r²SCAN run on potassium sodium barium bromide (KNaBa2Br6) (space group R3), under biaxial strain of -1.5% in the (0001) plane (remark: without LO-TO splitting) finished: ω_max(Γ) = 141 cm-1
HSE06 run on ZrAgAl (space group P-6m2), +0.75% uniaxial strain along [0001] (remark: without LO-TO splitting) finished: ω_max(Γ) = 305 cm-1
r²SCAN run on lithium gold carbide (LiAuC2) (space group P-6m2) (remark: without LO-TO splitting) finished: ω_max(Γ) = 2034 cm-1; vs experimental value: highest zone-centre phonon 1998 cm⁻¹ (Raman)
r²SCAN run on wurtz-stannite Ag2CdSiS4 (remark: without LO-TO splitting) finished: ω_max(Γ) = 520 cm-1
r²SCAN run on lutetium copper oxide (LuCuO2) (space group P6_3/mmc) (remark: without LO-TO splitting) finished: ω_max(Γ) = 743 cm-1
PBEsol run on CuSn4 (space group Ccce), +2% uniaxial strain along [010] (remark: without LO-TO splitting) finished: ω_max(Γ) = 153 cm-1
r²SCAN run on C5 Si4 Zr1 (space group I-4), using the TiSi4C5 cell parameters (remark: without LO-TO splitting) finished: ω_max(Γ) = 859 cm-1
LDA run on strontium silver nitride (Sr6AgN) (space group C2/m) (remark: without LO-TO splitting) finished: ω_max(Γ) = 304 cm-1
PET-OMat-S+D3(BJ) (machine-learned potential) run on NaH2N (space group P-421m), -1% biaxial strain in the (001) plane (remark: without LO-TO splitting) finished: ω_max(Γ) = 3301 cm-1; vs experimental value: unstrained NaH2N (Fddd): highest zone-centre phonon 3258 cm⁻¹ (powder, 295 K, Raman spectroscopy)
PET-OMat-S (machine-learned potential) run on L12 Fe3Ga (space group Pm-3m), under biaxial strain of -2% in the (001) plane (remark: without LO-TO splitting) finished: ω_max(Γ) = 290 cm-1
PBEsol run on lithium scandium niobium oxide (LiSc2NbO6) (space group R3), under biaxial strain of +4.5% in the (0001) plane, other dimensions fixed (remark: without LO-TO splitting) finished: ω_max(Γ) = 682 cm-1
r²SCAN run on ScPt2In intermetallic (space group P4/mmm) (remark: without LO-TO splitting) finished: ω_max(Γ) = 297 cm-1
PBEsol run on zirconium palladium nitride (Zr2PdN) (space group R3m) (remark: without LO-TO splitting) finished: ω_max(Γ) = 525 cm-1
r2SCAN+D3(BJ) run on magnesium aluminum sulfide (MgAl2S4) (space group R-3m) (remark: without LO-TO splitting) finished: ω_max(Γ) = 602 cm-1
PET-OMat-S (machine-learned potential) run on NbAuAl2 (space group P4/mmm), -2% biaxial strain in the (100) plane (remark: without LO-TO splitting) finished: ω_max(Γ) = 340 cm-1
r2SCAN+D3(BJ) run on bismuth aluminum selenide (BiAlSe3) (space group R3m) (remark: without LO-TO splitting) finished: ω_max(Γ) = 323 cm-1